Calculated properties

| Formula | Symmetry | Functional | V/N [Å^3/atom] | measured |
|---|---|---|---|---|
| Pa$_3$AsN$_4$ | R$\bar{3}$m | r2SCAN meta-GGA | 16.3 | - |
| ZrPtAu$_2$ | Pmmn | r2SCAN meta-GGA | 17.6 | - |
| tetradymite-type Sb$_2$Te$_2$Se | R$\bar{3}$m | optB86b-vdW | 30.9 | volume = 30.32 Å³/atom (302 K, diffraction) |
| Li$_8$Th$_3$HfTe$_{12}$ | C2 | r2SCAN meta-GGA | 29.1 | - |
| K2FeO4 | Pnma | r2SCAN+U | 16.2 | - |
| ordered K$_{0.5}$Na$_{2.5}$As | Immm | r2SCAN+rVV10 | 30.5 | - |
| Ba$_2$OTe | P4/nmm | r2SCAN meta-GGA | 32.4 | volume = 31.49 Å³/atom (200 K, diffraction) |
| Bi3CuGe5MoO18 | P1 | r2SCANh | 16.0 | - |